Calculated properties

crystal & symmetry & system & method & result & expt. \\
\hline
Ag2SnSeS2 & Cc & - & DFT (r2SCAN) & total magnetic moment per atom 0.00 μ_B/atom & - \\
rhombohedral Rb3Ag3Bi2 & R-3m & - & r2SCAN+rVV10 & ΔHf -0.30 eV atom⁻¹ & - \\
rhombohedral Pb7TeBr12 & R-3 & - & r2SCAN+rVV10 & ΔHf -0.94 eV atom⁻¹ & - \\
wurtzite GaSb & P63mc & - & hybrid DFT (HSE06) & computed minimum direct band gap 0.71 eV & GaSb (P63mc): band gap 0.84 eV (nanostructure, monochromated valence EELS onset) \\
orthorhombic MgGeN2 & Pna21 & - & r2SCAN+rVV10 & density 4.44 g/cm3; decomposition energy ΔEd (compound minus competing phases) -261 meV/atom; E_coh per atom 4.65 eV atom⁻¹ & density 4.41 g/cm³ (X-ray density, X-ray powder diffraction) \\
spinel CdSc2S4 & - & carriers: electrons & a model fitted to full electron-phonon transport (PBEsol, on bands fitted to HSE06's) & optimized power factor S²σ for electron doping (directional mean, model calibrated on full matrix elements) 3.4 μW/(cm K²) & - \\
rhombohedral Ca3LaIn4 & R-3m & - & r2SCAN+rVV10 & plasma frequency anisotropy ωp,mid/ωp,max along the principal axes 0.93; solar absorption efficiency of a flat surface 37 %; LSPR quality factor −ε′/ε″ (λ = 300 nm) 0.51 & - \\
rhombohedral In3AlO6 & R-3 & - & Boltzmann equation in the hybrid HSE06 & coherence fraction κC/κL at 300 K (HSE06, BTE) 4.67 %; κL,max/κL,min at 300 K (HSE06, BTE) 1.21; phonon thermal conductivity κph in the direction where it is lowest, from the Boltzmann equation with HSE06 at 300 K 10.58 W/(m·K); HSE06-BTE average phonon linewidth normalized by frequency at 300 K 1.81 %; directionally averaged HSE06 κL at 300 K 12.07 W/(m·K) & - \\